PBEsol gives Hg3STe2 in P3m1 (ε_[0001] = +1.5%, uniaxial) a cell length a of 4.443 Å, a unit cell dimension c of 11.11 Å, a density of 7.773 g/cm^3, an average distance from each atom to its closest neighbor of 2.689 Å, a shortest center-to-vertex distance in the S coordination polyhedron of 2.544 Å and a longest S–neighbour distance in the first coordination sphere of 2.659 Å. PBEsol gives Mo2Zr3N5 in R-3m a cell length a of 3.168 Å, a unit cell dimension c of 37.86 Å, a density of 8.109 g/cm^3, an average distance from each atom to its closest neighbor of 2.212 Å, a shortest center-to-vertex distance in the Mo coordination polyhedron of 2.191 Å and a longest Mo–neighbour distance in the first coordination sphere of 2.195 Å. PBEsol predicts that BiMgBaCl in P4/nmm has a cell length a of 5.654 Å, a unit cell dimension c of 8.862 Å, a density of 4.761 g/cm^3, an average distance from each atom to its closest neighbor of 2.733 Å, a shortest center-to-vertex distance in the Ba coordination polyhedron of 3.062 Å and a longest Ba–neighbour distance in the first coordination sphere of 3.640 Å. PBEsol gives Ti3SiO4 in Imm2 a cell length a of 2.736 Å, a b of 11.83 Å, a unit cell dimension c of 5.031 Å, a density of 4.807 g/cm^3 and an average distance from each atom to its closest neighbor of 2.073 Å. When LaSO (Cmce) is measured, a = 13.215, b = 5.943, c = 5.938 Å (diffraction, on the paper's own axes). PBEsol gives LaSO in Cmce (ε_[100] = +0.75%, uniaxial) a cell length a of 13.26 Å, a b of 5.858 Å, a unit cell dimension c of 5.854 Å, a density of 5.463 g/cm^3, an average distance from each atom to its closest neighbor of 2.284 Å and a shortest center-to-vertex distance in the La coordination polyhedron of 2.371 Å. r2SCAN gives Al5CuMoTa in P4/mmm (biaxially strained by -2% in the (001) plane) a cell length a of 3.710 Å, a unit cell dimension c of 8.435 Å, a density of 6.797 g/cm^3, an average distance from each atom to its closest neighbor of 2.624 Å, a shortest center-to-vertex distance in the Ta coordination polyhedron of 2.624 Å and a longest Ta–neighbour distance in the first coordination sphere of 2.901 Å. PBE gives Nb2Ru2ZrN5 in Imm2 (under 10 GPa) a cell length a of 3.231 Å, a b of 4.331 Å, a unit cell dimension c of 14.71 Å, a density of 8.860 g/cm^3, an average distance from each atom to its closest neighbor of 2.138 Å and a shortest center-to-vertex distance in the N coordination polyhedron of 2.103 Å. PBEsol predicts that PtRb2Cl4 in P4/mmm (ε_[110] = +1%, uniaxial) has a cell length a of 7.168 Å, a unit cell dimension c of 4.387 Å, a density of 3.742 g/cm^3, an average distance from each atom to its closest neighbor of 2.603 Å, a shortest center-to-vertex distance in the Cl coordination polyhedron of 2.306 Å and a longest Cl–neighbour distance in the first coordination sphere of 2.306 Å.